DFT results

## Ta3Re (space group Fm-3m, no. 225)
DFT (r2SCAN) results
volume per atom: 17 Å³ per atom

## CdAlBiTe (space group R3m, no. 160)
hybrid DFT (HSE06) results
remark: without spin-orbit coupling
theoretical band gap: 0.6 eV

## Mg2Mo3O8 (space group P63mc)
perturbation theory (r²SCAN+U) results
optical dielectric constant (AMSET input): 5.5

## lanthanum dititanate (space group C2/m, no. 12)
hybrid DFT (HSE06) results
theoretical band gap: 5.8 eV
experiment: La2Ti2O7 (layered perovskite, P21): band gap 4.05 eV (powder, UV-Vis diffuse reflectance)

## Cu6Sn5 (space group C2/c), (510) surface
DFT (r2SCAN) results
surface energy γ: 0.9 J m⁻²

## Pb2TeSe (space group R-3m, no. 166), carriers: holes, per-atom: 0.1
DFT (r2SCAN) results
r2SCAN superconducting transition temperature at a doping of 0.1 holes per atom: 2.1 K
r2SCAN-based critical temperature for superconductivity in anisotropic theory under p-type doping of 0.1 holes per atom: 2.3 K
EPC constant λ at a p-type doping level of 0.1 holes/atom (r2SCAN): 0.62
ω_log (r2SCAN, 0.1 holes/atom): 7.4 meV

## Y9Ga5S21 (space group R3)
hybrid DFT (HSE06) results
magnetic moment per atom: 0.0 μ_B/atom

## CaGd4O7 (space group C2/m), temperature: 300
Boltzmann equation in r²SCAN results
remark: without scattering by spins
average lattice thermal conductivity at 300 K (r2SCAN): 4 W m-1 K-1
smallest principal value of the lattice thermal conductivity tensor at 300 K from the Boltzmann transport equation with r²SCAN: 3.22 W m-1 K-1
max-to-min anisotropy ratio of the phonon thermal conductivity at 300 K from r²SCAN BTE calculations: 1.60